First-principles data

compound & space group & system & method & calculated E$_{gap}$ [eV] & measured \\
\hline
hcp Ti(0001) slab & - & 6.8 Å film & optB88-vdW & 0.00 & bulk Ti (P63/mmc): band gap = 0 eV (a metal, no gap) \\
rutile TiO$_{2}$(110) slab & - & 13.0 Å film & PBE0+D3(BJ)-ATM & 4.43 & bulk TiO2 (rutile, P42/mnm): band gap = 3.0 eV (bulk) \\
L12 AgPt$_{3}$(111) slab & - & 4.5 Å film & GGA-PBEsol & 0.00 & - \\
LaYO3 & P3m1 & (11-20) surface, 7.6 Å film & HSE06@PBE & 4.27 & - \\